When a platinum dopant on a palladium site (site 3 of 3) in Pd3HfTe7Se (P3m1) (1 out of 9) is calculated with hybrid DFT (HSE06), the density of electronic states g(E) within roughly 0.4 eV on either side of the Fermi level is 0.343 states/eV per atom.

When ZnNi8Si2 (010) (Immm) (9.3 Å thick film) is calculated with rMS-RPBEl, the density of electronic states g(E) within roughly 0.2 eV on either side of the Fermi level is 0.953 states/eV per atom.

We ran MACE-MPA-0 (machine-learned potential) on a carbon dopant on a nitrogen site (next to 1 Ga and 3 In) in ordered In0.5Ga0.5N (R3m) (1 out of 14) and found that its ΔE_sub is 2.1 eV.

When Y substituting for Ir in IrN2 (P21/c) (1 in 12) is calculated with RS-DDH, the theoretical largest energy gap near the Fermi level is 0.337 eV and the theoretical energy of the lowest unoccupied state relative to the highest occupied state is 0.337 eV.

When Cd2Mg3ZnO6 (Cm) is calculated with DFT (r2SCAN) (remark: doubtful: it includes the strain energy of another functional's geometry), the E_f is -2.1 eV atom⁻¹.

When TaAs (Cmcm) is calculated with DFT (r2SCAN), the density of electronic states g(E) within roughly 0.4 eV on either side of the Fermi level is 0.446 states/eV per atom.

When a neutral Al vacancy in a sheet of AlOCl (24-atom cell) is calculated with DFT (r2SCAN) (remark: doubtful), the total spin moment per cell is 3 μ_B.

When V2CoPd (P4/mmm) is calculated with SevenNet-l3i5 (machine-learned potential), the E_f is -0.2 eV atom⁻¹.

As measured, CoEuGe3 (I4mm) has a = 4.319, c = 9.885 Å (BaNiSn3-type tetragonal, single crystal, x-ray diffraction). When CoEuGe3 (I4mm) is calculated with DFT (PBEsol), the a-axis lattice constant is 4.242 Å, the length of lattice vector c is 9.771 Å, the crystallographic density Dx is 8.098 g/cm^3, the average nearest-neighbor distance is 2.436 Å and the smallest interatomic separation is 2.244 Å.

When a zinc dopant on a gold site (site 1 of 3) in Au4Ca3 (R-3) (1 out of 16) is calculated with DFT (r2SCAN), the density of electronic states g(E) within roughly 0.4 eV on either side of the Fermi level is 0.425 states/eV per atom.

We ran DFT (r2SCAN) on Y2BaO2 (100) (I4/mmm) (7.9 Å thick film) and found that its average nearest-neighbor distance is 2.517 Å, its film thickness t from the outermost nuclear positions is 5.774 Å and its smallest interatomic separation is 2.153 Å.

When an aluminum dopant on a tin site (4-fold site) in Sn4AgPt2 (R-3m) (1 out of 16) is calculated with DFT (PBEsol), the ΔE_sub is -0.5 eV.

We ran DFT (r2SCAN) on P substituting for S (site 5 of 5) in Pb7S5SeTe (Imm2) (10% P) and found that its theoretical largest energy gap near the Fermi level is 0.522 eV and its theoretical energy of the lowest unoccupied state relative to the highest occupied state is 0.000 eV.

We ran hybrid DFT (HSE06) on the (001) surface of BaIrGe (P213) (6.7 Å film) (remark: doubtful) and found that its theoretical lowest direct bandgap is 0.425 eV.

We ran hybrid DFT (HSE06) on In2GeSTe2 (110) (I4mm) (11.8 Å thick film) (remark: doubtful) and found that its vacuum work function is 4.1 eV.

We ran SCAN+rVV10 on In2Sc3Mg (P4/mmm) (remark: doubtful: it includes the strain energy of another functional's geometry) and found that its E_f is -0.5 eV atom⁻¹.

We ran DFT (r2SCAN) on the (110) surface of Ti4MoIr5 (P4/mmm) (8.1 Å film) and found that its vacuum work function is 4.4 eV.

We ran DFT (r2SCAN) on the (110) surface of RhNiCuZn (F-43m) (6.1 Å film) and found that its net magnetization is 0.2 μB per atom.

We ran r2SCAN+SOC on InPdHf (10-10) (P-62m) (13.1 Å thick film) and found that its theoretical VBM–CBM gap is 0.0 eV.

We ran DFT (PBEsol) on Bi2AsTe (10-10) (R-3m) (7.8 Å thick film) and found that its vacuum work function is 4.3 eV.

We ran hybrid DFT (HSE06) on Ga2PdLaSi (100) (Imm2) (6.3 Å thick film) and found that its theoretical VBM–CBM gap is 0.0 eV.

When Ca2RhNiGe2 (P-4m2) is calculated with r2SCAN+rVV10, the density of electronic states g(E) within roughly 0.4 eV on either side of the Fermi level is 0.744 states/eV per atom.

We ran WC on the neutral ruthenium vacancy (site 1 of 2) in Al16Ru7Ti6 (Fm-3m) (pure-element reservoirs, 29-atom supercell) (remark: doubtful: it includes the strain energy of another functional's geometry) and found that its E_form is 1.3 eV.

We ran r2SCAN+SOC on a neutral Mo vacancy (6-fold site) in Mo9NiSi6 (C2) (32-atom cell, from the pure elements) (remark: doubtful: it includes the strain energy of another functional's geometry) and found that its E_form is 0.6 eV.

In the lab, undoped TaGaO4 (P2/c) shows a band gap of 4.61 eV (powder, diffuse reflectance). We ran hybrid DFT (HSE06) on a hafnium dopant on a gallium site in wolframite-type TaGaO4 (12.5% Hf substitution) and found that its theoretical largest energy gap near the Fermi level is 4.960 eV and its theoretical energy of the lowest unoccupied state relative to the highest occupied state is 0.000 eV.

We ran WC on Pd2Ni (I4/mmm) and found that its density of electronic states g(E) within roughly 0.2 eV on either side of the Fermi level is 1.516 states/eV per atom, its ⟨vF⟩ is 2.907 10⁵ m/s, its spin polarization P close to the Fermi level is -68.17 % and its largest atomic spin magnetic moment is 0.886 μ_B.

We ran HISS+SOC on the (100) surface of Y4Ga2O (I4/mmm) (4.5 Å film) (remark: doubtful: this k-mesh is coarse for a metal) and found that its electron affinity χ is 2.5 eV.

When KGeNO (100) (Pca2_1) (5.7 Å thick film) is calculated with HISS+SOC, the electron affinity χ is 1.3 eV.

We ran PET-OMat-S (machine-learned potential) on the (100) surface of CaRhBi2 (P4/nmm) (9.0 Å film) and found that its surface energy is 0.5 J/m^2.

When AuBa3 (R-3m) is calculated with MVS, the density of electronic states g(E) within roughly 0.2 eV on either side of the Fermi level is 1.145 states/eV per atom and the ⟨vF⟩ is 2.501 10⁵ m/s.

We ran PET-OMat-S+D3(BJ) (machine-learned potential) on Se substituting for P (4-fold site) in Na3Ca3AlP4 (P63mc) (1 in 16) and found that its ΔE_sub is -1.0 eV.

We ran r2SCAN+rVV10 on NbTi3S8 (P-3m1) (remark: doubtful: it includes the strain energy of another functional's geometry) and found that its mixing enthalpy with respect to P-3m1 TiS2 and P-3m1 NbS2 is 3.714 meV per atom.